First-principles data

Sc2AsTe (R-3m) by HSE06 → calculated band gap 0.00 eV
AlIn<sub>2</sub>N<sub>3</sub> (P3m1, trigonal), (0001) in-plane biaxial strain of -2% by rMGGAC → calculated band gap 0.84 eV
BaGaZn (C2/m, monoclinic) by HSE06 (remark: doubtful: it relaxed to a cell whose proportions differ from the given one's by over 8%) → calculated band gap 0.00 eV
Ba<sub>4</sub>O<sub>8</sub>SnZr (Cmmm, orthorhombic) by mBJ → calculated band gap 5.08 eV
Cs4BeBi2 (R-3m) by LAK → calculated band gap 0.68 eV
CMoV (P2/m, monoclinic) by vdW-DF-cx → calculated band gap 0.00 eV [experiment: CMoV (hexagonal): band gap 0 eV (a metal, no gap)]
ordered MgHf<sub>0.5</sub>Zr<sub>0.5</sub>N<sub>2</sub> (P2/m, monoclinic), (010) in-plane biaxial strain of +2.4% by DSH → calculated band gap 2.21 eV
B2 ruthenium aluminide, -3.6% strain along the [001] axis, no transverse cell relaxation by HSE06 → calculated band gap 0.00 eV [experiment: unstrained RuAl (Pm-3m): band gap 0 eV (metallic, no gap)]
Ge<sub>6</sub>NbTi<sub>2</sub> (C222, orthorhombic) by HSE06 → calculated band gap 0.00 eV
Cd3HgSn4S4 (Cm), -1% uniaxial strain along [001] by HSE06 → calculated band gap 0.00 eV
Ag<sub>3</sub>BiO<sub>6</sub>Tl<sub>2</sub> (C2/m, monoclinic), (100) biaxial strain, ε<sub>∥</sub> = +1.6%, ε<sub>⊥</sub> = 0 by PBEsol → calculated band gap 1.08 eV
silica (SiO<sub>2</sub>) (I-42d, tetragonal) by WC → calculated band gap 6.29 eV [experiment: SiO2 (phase not stated): band gap 8.95 eV]
thortveitite (scandium disilicate), +1% strain along the [001] axis, no transverse cell relaxation by PBEsol → calculated band gap 4.39 eV
AuNa<sub>3</sub>O (Pm-3m, cubic), (001) in-plane biaxial strain of +2% by WC → calculated band gap 0.97 eV
PdAuO2 (P63/mmc) by HSE06 → calculated band gap 0.00 eV
GaHfPt (P6<sub>3</sub>/mmc, hexagonal) by optB86b-vdW → calculated band gap 0.00 eV